* AlGa2Ge (space group P4/mmm): r2SCAN cell volume per atom 17.6 Å³ per atom
* CsPbBr3 (cesium lead bromide) (space group R-3c): MACE-MPA-0+D3(BJ) (machine-learned potential) cell volume per atom 40.7 Å³ per atom; vs experiment: CsPbBr3 (Pnma): volume = 39.83 Å³/atom (diffraction)
* stannite Ag2CdGeSe4: r2SCAN cell volume per atom 26.4 Å³ per atom
* half-Heusler TiPtGe (space group F-43m), +3% biaxial strain in the (110) plane: mBEEF cell volume per atom 17.8 Å³ per atom
* GeTe3V (space group R-3): rVV10 cell volume per atom 29.0 Å³ per atom
* As2InN2Sb3 (space group P3m1): PET-MAD-S 1.6 (machine-learned potential) cell volume per atom 27.5 Å³ per atom
* CNNbTa (space group P-6m2): r2SCAN cell volume per atom 11.2 Å³ per atom
* ordered CuScS0.5Te1.5 (space group C2), +0.5% biaxial strain in the (100) plane: r2SCAN cell volume per atom 23.5 Å³ per atom
* Li2S3ScSeY (space group Pm): r2SCAN cell volume per atom 19.9 Å³ per atom
* V4C2PS (space group P-6m2): r²SCAN+SOC cell volume per atom 11.1 Å³ per atom
* LuSe4V (space group I41/a): r2SCAN cell volume per atom 24.4 Å³ per atom
* HfIr4Al3 (space group P4/mmm): LDA cell volume per atom 14.1 Å³ per atom
* SiSe2 (silicon diselenide) (space group I-42d): TM cell volume per atom 25.2 Å³ per atom; vs experiment: SiSe2 (Ibam): volume = 28.28 Å³/atom (diffraction)
* Mo2Nb2RhTa (space group I4mm), at 8 GPa: N12 cell volume per atom 15.7 Å³ per atom
* Li3Tl (space group Fm-3m), +0.5% biaxial strain in the (111) plane: MS1 cell volume per atom 18.0 Å³ per atom; vs experiment: unstrained Li3Tl (Fm-3m): volume = 18.55 Å³/atom (diffraction)
* LiICl2 (space group R-3m): PBEsol (remark: doubtful: it relaxed to a cell whose proportions differ from the given one's by over 8%) cell volume per atom 33.3 Å³ per atom